Calculated properties

| formula | symmetry | case | theory | remark | result | lab value |
|---|---|---|---|---|---|---|
| Rh4Nb4As3P | Pm, monoclinic | - | DFT-HSE06 | - | ΔEf -0.91 eV/atom | - |
| LiSb3O4Br2 | Amm2 | - | r2SCAN+D4 | - | calculated Eg (direct) 2.979 eV | - |
| CaCoPtSi2 | I-4m2 | - | DFT-HSE06 | doubtful | Hill-averaged shear modulus GH 62.15 GPa; E_VRH 155.7 GPa; c11 195.0 GPa; c12 32.55 GPa; c13 75.91 GPa; c33 190.3 GPa | - |
| Au15AgSn4 | P4/mmm | - | DFT-PBEsol | - | volume 18.2 Å³/atom | - |
| Fe3MgO4 | Pm-3m, cubic | parallel (FM) spin order | WC | - | total magnetic moment per atom 1.50 Bohr magnetons per atom | - |
| CdPd6 | R-3, rhombohedral | - | MACE-MPA-0 (machine-learned potential) | - | ΔEf -0.09 eV/atom | - |
| WVPd4 | P4/mmm | - | DFT-r2SCAN | - | crystal density 12.44 g/cm³; avg. NN distance rNN 2.698 Å; lattice parameter a 2.744 Å; lattice parameter c 11.71 Å; avg. NN distance at the V site (12 neighbors) 2.682 Å | - |
| InCuMn2 | F-43m, cubic | - | PBEsol+DMFT | - | maximum PM-phase persistent d-shell moment 3.390 Bohr magnetons; largest equal-time local magnetic moment of any d shell 3.568 Bohr magnetons | - |
| ZnHg4SeTe4 | I-4m2, tetragonal | - | DFT-PBEsol | without LO-TO splitting | highest optical phonon frequency at Γ 176 1/cm | - |
| Hf3Br2Cl4 | P3m1, trigonal | -2.25% equibiaxial strain in (0001) | r2SCAN+D3(BJ) | - | average electron effective mass 0.53 m₀ | - |
| W8Ta2Ti | C2/m, monoclinic | - | rev-vdW-DF2 | doubtful: it includes the strain energy of another functional's geometry | ΔEf -0.07 eV/atom | - |
| D022 Al3V | I4/mmm, tetragonal | - | DFT-HSE06 | - | ΔEf -0.38 eV/atom | formation enthalpy -111 kJ/mol (at 298 K, by calorimetry) |